Calculated properties

Crystal & Space group & System & Method & Remark & Ionization potential (IP) [eV] & measured \\
\hline
GaAlO3 & Pmn21 & (100) surface, 9.2 Å film & PBE+D3(BJ) & doubtful: the cells may differ in a second way, such as a distortion that only some of them made, so their differences needn't come from the stated change & 6.86 & - \\
lonsdaleite Ge & - & (11-20) facet, 8.0 Å film with H-terminated surfaces & SCAN & - & 4.75 & - \\
tetradymite-type Sb2SeTe2 & - & sheet, 1 monolayer & rSCAN & - & 5.07 & - \\
C2GeSi2Sn & P3m1 & (11-20) facet, 6.9 Å thick film & LDA & - & 4.60 & - \\
CuPt-ordered AlInP2 & R3m & (11-20) facet, 8.1 Å thick film & PBEsol & - & 5.56 & - \\
As3BGa2 & Imm2 & (100) facet, 7.6 Å thick film & PBE & - & 4.93 & - \\
zinc-blende CSi & - & (110) facet, 12.4 Å film with H-terminated surfaces & HSE06@PBE & - & 5.66 & - \\
GaInSeTe & - & sheet & PBE & doubtful & 5.06 & - \\
AlGaN2 & R3m & (11-20) facet, 7.8 Å thick film & HSE06@PBE & - & 6.51 & - \\
CdMnSe2 & R3m & (11-20) facet, 6.4 Å thick film & PBEsol & - & 4.76 & - \\
HfO2 & - & (001) film, thickness t ≈ 8 Å & PBE & - & 5.21 & - \\
AsB & P6_3/mmc & sheet, 3L & rev-vdW-DF2 & - & 5.14 & - \\
Cd2ClI3 & R-3m & sheet, 1 monolayer & PBEsol+D3 & - & 6.26 & - \\
As3GaIn2 & I-4m2 & (100) facet, 4.2 Å thick film & PW91 & - & 5.07 & - \\
AsMgNa & P4/nmm & (001) facet, 21.6 Å thick film & HSE03 & - & 3.25 & - \\
Cl3CsMg & - & (11-20) film, roughly 7 angstroms thick, using the ordered phase's crystallographic axes & PBE & - & 6.77 & - \\
B1 AlN & - & (001) facet, 8.1 Å thick film & HSE06@PBE & - & 5.65 & AlN (P63mc): ionisation energy = 9.5 eV (air-exposed epitaxial film, unchanged after sputter and anneal, synchrotron ARUPS) \\
cinnabar-type HgSe & - & (10-10) facet, 9.8 Å thick film & LDA & - & 5.83 & HgSe (F-43m): ionisation energy = 5.8 eV (photoelectric threshold) \\
alpha-GeSe & Pnma & sheet, 1 monolayer & rev-vdW-DF2 & - & 4.67 & GeSe (orthorhombic layered, Pnma): ionisation energy = 5.48 eV (XPS) \\
orthorhombic SSn & Pnma & sheet, 2L & r2SCAN+rVV10 & - & 4.56 & SSn (Pnma): ionisation energy = 4.71 eV (single crystal, 300 K, XPS) \\
GaSb & - & (110) film, about 11 Å thick, with As for the outermost Sb & PBE+D3(BJ) & - & 4.63 & - \\
AsGaIn2Sb2 & P3m1 & (11-20) facet, 8.8 Å thick film & r2SCAN & - & 4.87 & - \\
GaInPSb & R3m & (11-20) facet, 8.5 Å thick film & LDA & - & 5.08 & - \\
zinc-blende AlAs & F-43m & (110) facet, 6.0 Å thick film & HSEsol & - & 5.86 & AlAs (F-43m): ionisation energy = 6 eV \\